Computed values

Within DFT (r2SCAN), Ac<sub>4</sub>Cu<sub>3</sub>RhO<sub>12</sub> (C2/m) is found to have a volumetric mass density of 9.33 g/cc, an atomisation energy per atom of 5.56 eV atom⁻¹ and a DOS(E<sub>F</sub>) of 0.207 per eV per atom. Within DFT (r2SCAN), KRuO<sub>3</sub> (Cmcm) is found to have a maximum on-site magnetic moment of 1.23 μ_B, a volume magnetization μ<sub>0M</sub> of 0.00 T and an energy of the lowest non-ferromagnetic order relative to the ferromagnetic state of -156 meV per magnetic atom. Within DFT (r2SCAN), LiAl3Sb2Te2 (F-43m) is found to have a formation energy from the elements of -0.45 eV atom⁻¹. V<sub>5</sub>O<sub>11</sub> (P-1) was studied in r²SCAN+U, where its net magnetization equals 0.19 μ_B/atom. CrPt3Zn2 (P4/mmm) was studied in DFT-PBE, where its mean atomic volume equals 14.5 A^3/atom. Within DFT (r2SCAN), Li<sub>2</sub>GdAlS<sub>4</sub> (I-42m) is found to have a formation energy from the elements of -1.68 eV atom⁻¹. KDyPt<sub>4</sub> (F-43m) was studied in DFT-PBE, where its volumetric mass density equals 14.06 g/cc, its energy relative to the most stable decomposition products equals 69 meV per atom and its DOS(E<sub>F</sub>) equals 0.88 per eV per atom. Within r²SCAN+rVV10, Rb<sub>2</sub>Tl<sub>2</sub>In (I4/mmm) is found to have a formation energy from the elements of -0.13 eV atom⁻¹. KNa<sub>2</sub>TlBr<sub>4</sub> (Imma) was studied in DFT (r2SCAN), where its formation energy from the elements equals -1.61 eV atom⁻¹. Within hybrid DFT (HSE06), zabuyelite (Li2CO3) (C2/c) is found to have a calculated E<sub>gap</sub> of 7.47 eV. Measurements on it find an optical gap of 7.5 eV (roughly, between 7.1 and 7.6 eV by the onset's assumed shape, at 295 K, by reflection electron energy loss spectroscopy). Y2MgGeO6 (R3) was studied in DFT (r2SCAN), where its volumetric mass density equals 5.58 g/cc, its energy relative to the most stable decomposition products equals 51 meV per atom and its atomisation energy per atom equals 6.18 eV atom⁻¹. Mg<sub>2</sub>Pd<sub>4</sub>AlSb (P4/mmm) was studied in DFT (r2SCAN), where its mean atomic volume equals 16.0 A^3/atom. Within DFT (r2SCAN), Ba<sub>2</sub>CeO<sub>4</sub> (Cmce) is found to have a net magnetization of 0.00 μ_B/atom. Within DFT (r2SCAN), ZrFe<sub>3</sub>Co<sub>2</sub> (Imm2) is found to have a mean atomic volume of 13.2 A^3/atom. NaGeCl<sub>3</sub> (R3c) was studied in hybrid DFT (HSE06), where its calculated E<sub>gap</sub> equals 4.37 eV. Ca<sub>2</sub>NI (P6<sub>3</sub>/mmc) was studied in DFT (r2SCAN), where its volumetric mass density equals 4.03 g/cc, its energy relative to the most stable decomposition products equals -69 meV per atom and its atomisation energy per atom equals 3.93 eV atom⁻¹.